First-principles data

We ran WC on Pd$_2$YZn$_3$ (space group P6/mmm) (on the lattice of YPd2Al3) and found that its density of states within about 0.2 eV of the Fermi level is 0.587 states/eV per atom.
We ran HSE06 on Fr$_3$HI$_2$ (space group P-3m1) and found that its calculated band gap is 3.49 eV.
We ran r2SCAN on NiO$_6$V$_2$ (space group Cmmm) and found that its volume is 9.7 Å³ per atom. Measurements on NiO6V2 (P-1) find a volume of 10.88 Å³/atom (diffraction).
When C$_{14}$H$_{12}$N$_2$O$_4$ (space group P-1) (-1.6% biaxial strain in the (001) plane) is calculated with HSE06+D3 (remark: doubtful: the cell may not be fully relaxed), the mean electron effective mass is 2.81 electron masses.
When MoO$_6$V$_2$ (space group P-31m) (on the lattice of Nb2MoO6) is calculated with r2SCAN, the density of states within about 0.2 eV of the Fermi level is 0.334 states/eV per atom, the spin polarisation near the Fermi level is 100 % and the largest spin moment on one atom is 1.544 μB.
When MnNb$_2$ (space group P-3m1) is calculated with vdW-DF-C09, the density of states within about 0.2 eV of the Fermi level is 0.761 states/eV per atom.
We ran r2SCAN on corundum-type O$_3$V$_2$ (+2.25% shear strain between [0001] and [11-20]) and found that its density of states within about 0.2 eV of the Fermi level is 0.502 states/eV per atom, its spin polarisation near the Fermi level is 100 %, its largest spin moment on one atom is 1.905 μB, its energy relative to the unstrained cell is 1.269 meV/atom and its shear stress is 1.890 GPa. As measured, unstrained O3V2 (R-3c) has an ordered moment of 1.2 μB (for V).
When Co$_2$Ge$_2$PdPt (space group P3m1) is calculated with r2SCAN, the lattice constant a is 4.026 Å, the lattice constant c is 5.827 Å, the density is 11.47 g/cm³ and the mean distance to the nearest neighbour is 2.399 Å.
We ran PBEsol on Ag$_2$Mn$_2$NiO$_6$ (space group R3) and found that its lattice constant a is 4.968 Å, its lattice constant c is 17.14 Å, its density is 6.531 g/cm³ and its mean distance to the nearest neighbour is 2.009 Å.
When NbO$_8$Rb$_3$ (space group I-42m) is calculated with HSE06, the mean electron effective mass is 1.95 electron masses.
When Au$_5$Co (space group P4/mmm) is calculated with PBEsol, the density of states within about 0.2 eV of the Fermi level is 0.719 states/eV per atom, the spin polarisation near the Fermi level is -64.66 %, the largest spin moment on one atom is 1.785 μB, the magnetocrystalline anisotropy (positive for an easy axis) is 0.038 meV/atom, the magnetocrystalline anisotropy per volume (positive for an easy axis) is 0.379 MJ/m³ and the orbital moment of the most magnetic element is 0.059 μB.
We ran r2SCAN on IrPtZn$_6$ (space group P4/mmm) and found that its calculated band gap is 0.00 eV.
We ran r2SCAN on ordered Mg$_{0.25}$Cd$_{0.75}$Se$_{0.75}$Te$_{0.25}$ (space group P3m1) and found that its formation energy is -0.86 eV per atom.
We ran MACE-MPA-0 (machine-learned potential) on Co$_8$Pt (space group I4/mmm) (+1% uniaxial strain along [110]) and found that its volume is 11.6 Å³ per atom.
When C$_3$H$_9$In (space group P4$_2$/n) is calculated with rVV10, the lowest optical phonon at the zone centre (negative if imaginary) is -100.0 cm⁻¹.
We ran r2SCAN+D3(BJ)-ATM on C6H9N3S2 (space group P21) and found that its mean electron effective mass is 2.76 electron masses.
We ran PET-OMat-S (machine-learned potential) on Al$_2$As$_2$Ca (space group R-3m) and found that its volume is 23.7 Å³ per atom.
We ran rev-vdW-DF2 on Re$_2$S$_4$Se$_2$W (space group P-6m2) (remark: doubtful) and found that its spin polarisation near the Fermi level is 9.45 % and its largest spin moment on one atom is 0.334 μB.
When AsB$_2$P (space group R3m) (-1.2% biaxial strain in the (10-10) plane) is calculated with GFN1-xTB (tight binding), the mean electron effective mass is 0.40 electron masses.
We ran GAM on CrF$_6$V (space group R-3) and found that its formation energy is -2.78 eV per atom.
When Pt$_3$Si$_3$Ti$_2$Zr (space group P3m1) (-2% biaxial strain in the (0001) plane) is calculated with PBEsol, the mean electron effective mass is 0.46 electron masses.
When Au$_2$CoNi$_3$Si$_6$ (space group P4mm) is calculated with TPSS, the density of states within about 0.4 eV of the Fermi level is 0.354 states/eV per atom.
We ran mBEEF on ordered Hf$_{0.25}$Zr$_{0.75}$CoPdIn (space group P-43m) (remark: doubtful: it includes the strain energy of another functional's geometry) and found that its formation energy is -0.64 eV per atom.
When CoFe$_5$Pt$_6$ (space group Immm) is calculated with PET-OMat-S (machine-learned potential) (remark: without LO-TO splitting), the highest zone-center phonon frequency is 241 cm⁻¹.
When NiS$_2$ (space group R-3m) is calculated with rVV10, the density of states within about 0.2 eV of the Fermi level is 0.518 states/eV per atom and the mean Fermi velocity is 3.183 10⁵ m/s.
We ran PBEsol+DMFT on CoNi$_5$ (space group P4/mmm) (+1.5% biaxial strain in the (001) plane) and found that its largest lasting moment of a d shell in the paramagnet is 1.150 μB, its largest instantaneous moment of a d shell is 1.717 μB and its mass enhancement of the quasiparticles is 2.392.
When AsW (space group Cmcm) is calculated with HSE06, the density of states within about 0.4 eV of the Fermi level is 0.395 states/eV per atom.
We ran HSE06 on Na2CAs2 (space group I4/mmm) and found that its onset of strong absorption (10 per μm) is 1.467 eV, its reflectance at 589 nm is 28.94 %, its refractive index at 589 nm is 2.511, its extinction coefficient at 589 nm is 1.344, its refractive index at 193 nm is 1.953 and its extinction coefficient at 193 nm is 0.916.
When Ni5Cu (space group P-6m2) is calculated with HSE06, the net magnetic moment is 0.73 μB per atom.
We ran PBEsol on Ge$_2$Pb$_2$TiV$_3$ (space group P3m1) and found that its density of states within about 0.2 eV of the Fermi level is 0.706 states/eV per atom, its spin polarisation near the Fermi level is -2.21 % and its largest spin moment on one atom is 0.277 μB.
We ran B3LYP on AsKSe$_3$ (space group Immm) and found that its calculated band gap is 1.43 eV.
When PSnZr$_2$ (space group P6$_3$/mmc) is calculated with PBEsol, the volume is 20.6 Å³ per atom.